Simulation summary

Q: What does HSE06 give for Hf5MnCo4 in P4/mmm?
A: The volume is 16 A^3/atom.

Q: What does vdW-DF2 give for ZrInAl2 in P4/mmm?
A: The volume is 20 A^3/atom.

Task: estimate the SevenNet-0 (machine-learned potential) result for In3AlNAs3 in P3m1, #156.
Answer: volume 24 A^3/atom

Task: estimate the PBEsol result for Re3Fe2Ni2 in Imm2, #44 (pressurized to 15 GPa).
Answer: volume 12 A^3/atom

Q: What does r2SCAN give for InGa2NSb2 in Cm, #8?
A: The volume is 23 A^3/atom.

Task: estimate the r2SCAN result for PbSi7C3Ge5 in R3m.
Answer: volume 18 A^3/atom

Q: What does r2SCAN give for GdCoPb5 in P4/mmm, #123 (+2% equibiaxial strain in (001))?
A: The volume is 27 A^3/atom.

Task: estimate the PET-OMat-S (machine-learned potential) result for rhombohedral Ba2BiTaO6 (-0.8% [11-20] uniaxial strain) (remark: doubtful: the cells may differ in a second way, such as a distortion that only some of them made, so their differences needn't come from the stated change).
Answer: volume 16 A^3/atom

Task: estimate the r2SCAN result for TlGaAl3O8 in Cm, #8.
Answer: volume 11 A^3/atom

Q: What does r2SCAN give for SnPb2O4 in Pmc21, #26?
A: The volume is 18 A^3/atom.

Task: estimate the r2SCAN+D3(BJ) result for laitakarite (Bi4Se3) in R-3m, #166 (+1% equibiaxial strain in (10-10)).
Answer: volume 31 A^3/atom
As measured, unstrained Bi4Se3 (R-3m) has a volume of 30.08 Å³/atom (diffraction).

Task: estimate the rVV10 result for C6H2F2N2O in P212121, #19.
Answer: volume 11 A^3/atom

Task: estimate the PBEsol result for RuCo3Pt2Ni2 in P-4m2, #115 (pressurized to 4 GPa).
Answer: volume 12 A^3/atom

Q: What does SevenNet-0 (machine-learned potential) give for Mg4Hg3S6Se in R3m, #160?
A: The volume is 25 A^3/atom.

Q: What does r2SCAN give for Cd2SnSSe2 in P-3m1, #164?
A: The volume is 24 A^3/atom.

Task: estimate the r2SCAN+D3(BJ) result for C5H8S3 in C2/c.
Answer: volume 12 A^3/atom

Q: What does PBEsol give for SrMnNiGe2 in C2, #5?
A: The volume is 18 A^3/atom.

Task: estimate the PET-OMAD-S (machine-learned potential) result for SnPTe3 in Pm, #6 (Pm ordering, 67% unlike pairs).
Answer: volume 29 A^3/atom

Task: estimate the B1WC result for ordered Sr0.8Ca0.2O in I4/m, #87.
Answer: volume 16 A^3/atom

Task: estimate the HSE06 result for CaIrPb2 in Cmcm, #63 (-1% equibiaxial strain in (001)).
Answer: volume 24 A^3/atom

Q: What does HSE06 give for NbCu2Al in P4/mmm, #123?
A: The volume is 14 A^3/atom.

Q: What does MACE-MPA-0 (machine-learned potential) give for InSbSe2 in P4/mmm?
A: The volume is 26 A^3/atom.

Task: estimate the rev-vdW-DF2 result for Sn2Pt3S5Se5 in P3m1, #156 (pressurized to 8 GPa).
Answer: volume 19 A^3/atom

Q: What does r2SCAN give for CoGaAl2 in Cmcm, #63 (-2% equibiaxial strain in (010))?
A: The volume is 13 A^3/atom.